Computed values

We ran DFT-PBEsol on hexagonal InMnO3 (P6_3/mmc, no. 194) (spins alternating (0001) planes) and found that its density of states within about 0.2 eV of the Fermi energy is 0.157 states/eV per atom, its maximum atom-resolved spin moment is 2.967 μB and its energy difference ΔE with respect to the ferromagnetically initialised state is 0.22 meV per Mn atom. As measured, InMnO3 (P63cm) has an ordered moment of 3.25 μB (for Mn, at 1.5 K, by neutron diffraction, on a powder). When tetragonal ReMoO6 (P42_12, no. 90) is calculated with DFT-PBEsol (remark: doubtful), the density of states within about 0.4 eV of the Fermi energy is 0.150 states/eV per atom. When Pb2HfRuO6 (P4/mmm) (at 5 GPa) is calculated with DFT-PBE (remark: doubtful), the maximum atom-resolved spin moment is 1.083 μB. When diamond cubic Si (Fd-3m) is calculated with GW (G0W0@LDA), the calculated electronic band gap is 1.16 eV. When Si (Fd-3m) is measured, the band gap is 1.11 eV (298 K). We ran PW91 on trigonal BiSb2Se3 (P3m1, no. 156) (on the lattice of BiSb2Te3) (remark: doubtful) and found that its density of states within about 0.4 eV of the Fermi energy is 0.146 states/eV per atom. We ran SevenNet-l3i5 (machine-learned potential) on SrAl2ZrO6 (P4/mmm) and found that its G_VRH is 112.5 GPa, its Young's modulus (Voigt–Reuss–Hill average) is 281.5 GPa, its C11 is 300.4 GPa, its C12 is 142.2 GPa, its C13 is 114.0 GPa and its C33 is 353.4 GPa. When hexagonal ZnSiN2 (P-6m2, no. 187) is calculated with DFT-r2SCAN, the N(E_F) is 0.251 states/eV per atom and the mean Fermi velocity ⟨v_F⟩ is 5.367 10⁵ m/s. We ran PET-OMAD-S (machine-learned potential) on gamma-WO3 (-0.8% uniaxial strain along [100]) and found that its volume is 13.7 Å³/atom. As measured, unstrained WO3 (P21/c) has a volume of 13.22 Å³/atom (diffraction).